Rb3BiSe4 (I-43m) was studied in DFT (PBEsol) (remark: doubtful), where its mean electronic relative permittivity equals 6.234 and its long-wavelength refractive index (mean over directions) equals 2.497.

tetragonal ordered Ba0.8Ca0.2O (I4/m) was studied in DFT (r2SCAN), where its mean electronic relative permittivity equals 3.874, its long-wavelength refractive index (mean over directions) equals 1.968 and its birefringence (extraordinary less ordinary index) equals 0.003.

Within DFT (LDA), Cs2SrCdCl6 (Fm-3m) (+1.6% biaxial strain in the (110) plane) is found to have a mean electronic relative permittivity of 2.955 and a long-wavelength refractive index (mean over directions) of 1.719.

Within DFT (r2SCAN), RbK2Cu3P2 (R-3m) is found to have a mean electronic relative permittivity of 6.667 and a long-wavelength refractive index (mean over directions) of 2.582.

wurtzite GaP was studied in DFT (PBEsol) (remark: doubtful), where its mean electronic relative permittivity equals 10.39 and its long-wavelength refractive index (mean over directions) equals 3.223. Experimentally, GaP (F-43m) has an electronic permittivity of 9.1 (optical dielectric constant) and a refractive index of 3.0137 (at 4000 nm, minimum deviation).

Within DFT (PBEsol), tetragonal RbBrF (I4/mmm) is found to have a mean electronic relative permittivity of 2.864, a long-wavelength refractive index (mean over directions) of 1.692 and a birefringence (extraordinary less ordinary index) of 0.436.

Within DFT (PBEsol), K2CaZn2Te4 (C2/m) (on the lattice of K2CaCd2Te4) (remark: doubtful) is found to have a mean electronic relative permittivity of 6.113 and a long-wavelength refractive index (mean over directions) of 2.473.

orthorhombic ordered AlP0.5Sb0.5 (Pmc2_1) (+1.2% uniaxial strain along [001]) was studied in r2SCAN+D3(BJ)-ATM (remark: doubtful), where its mean electronic relative permittivity equals 9.006 and its long-wavelength refractive index (mean over directions) equals 3.001.

triclinic H4MgCdO4 (P1) was studied in DFT (PBEsol), where its mean electronic relative permittivity equals 3.189 and its long-wavelength refractive index (mean over directions) equals 1.786.

Fr2AgBiBr3Cl3 (Fmm2) was studied in DFT (r2SCAN), where its mean electronic relative permittivity equals 4.167 and its long-wavelength refractive index (mean over directions) equals 2.041.

Within DFT (PBEsol), LiAgTa2O6 (R3) is found to have a mean electronic relative permittivity of 5.875, a long-wavelength refractive index (mean over directions) of 2.424 and a birefringence (extraordinary less ordinary index) of -0.013.

Within DFT (r2SCAN), hexagonal ZnO (P6_3mc) (remark: doubtful) is found to have a mean electronic relative permittivity of 4.486 and a long-wavelength refractive index (mean over directions) of 2.118. Experiment gives ZnO (wurtzite, P63mc) an electronic permittivity of 3.75. Experiment gives ZnO (zincite, P63mc) a refractive index of 2.013 (at 589 nm).